DFT results

Formula  Space group  Functional  Remark  Result  measured
ZnGaPS  No. 160  HSE06  -  calculated minimum vertical gap between the valence and conduction bands 2.90 eV; calculated E_gap with SO coupling 2.75 eV  -
Ag(C₄H₆N₂S)(NO₃)  No. 14  HSE06  -  calculated minimum vertical gap between the valence and conduction bands 4.04 eV; calculated E_gap with SO coupling 4.03 eV  -
monoclinic Ga₂S₃  No. 9  HSE06  -  calculated minimum vertical gap between the valence and conduction bands 3.08 eV  band gap = 3.05 eV (monoclinic, single crystal, 300 K, thermoreflectance)
Sr₃GeO₅  No. 108  r2SCANh  -  calculated minimum vertical gap between the valence and conduction bands 4.37 eV; calculated E_gap with SO coupling 4.37 eV; density ρ 5.21 g cm⁻³; energy relative to the most stable decomposition products 24 meV per atom  -
chalcostibite CuSbS₂  -  HSE06  -  calculated minimum vertical gap between the valence and conduction bands 1.69 eV; calculated E_gap with SO coupling 1.63 eV; density ρ 4.92 g cm⁻³; energy relative to the most stable decomposition products -20 meV per atom  smallest direct gap = 1.45 eV (powder, diffuse reflectance), band gap = 1.4 eV (powder, diffuse reflectance), density = 4.95 g/cm³ (chalcostibite, natural mineral)
LiScSeS  No. 156  HSE06  -  calculated minimum vertical gap between the valence and conduction bands 3.32 eV; calculated E_gap with SO coupling 2.50 eV  -
CuIn₃Se₅  No. 1  HSE06  -  calculated minimum vertical gap between the valence and conduction bands 1.19 eV  -
CuCdVO4  Cmcm  HSE06  -  calculated minimum vertical gap between the valence and conduction bands 2.40 eV; calculated E_gap with SO coupling 2.30 eV  -
AuP₂  No. 14  HSE06  -  calculated minimum vertical gap between the valence and conduction bands 0.73 eV; calculated E_gap with SO coupling 0.51 eV  -
Mg2ZnO3  Immm  r2SCAN+rVV10  -  calculated minimum vertical gap between the valence and conduction bands 4.40 eV  -
CuSi₂Sb₃  No. 9  HSE06  -  calculated minimum vertical gap between the valence and conduction bands 0.47 eV; calculated E_gap with SO coupling 0.00 eV  -
SiO₂  No. 122  HSE06  -  calculated minimum vertical gap between the valence and conduction bands 7.86 eV  SiO2 (P42/mnm): optical gap = 8.75 eV (single crystal, 290 K, optical absorption threshold)
HgCd₂S₃  No. 9  HSE06+D3  -  calculated minimum vertical gap between the valence and conduction bands 1.57 eV; calculated E_gap with SO coupling 1.56 eV; density ρ 5.86 g cm⁻³; energy relative to the most stable decomposition products 5 meV per atom  -
γ-Mg₂GeO₄  -  r2SCAN+U  -  calculated minimum vertical gap between the valence and conduction bands 4.12 eV  Mg2GeO4 (spinel, Fd-3m): optical gap = 5.1 eV (film, spectroscopic ellipsometry)
SrErF5  P21/c  HSE06  4f levels left out  calculated minimum vertical gap between the valence and conduction bands 9.61 eV  -
SbAsO₄  No. 11  HSE06  -  calculated minimum vertical gap between the valence and conduction bands 4.91 eV  -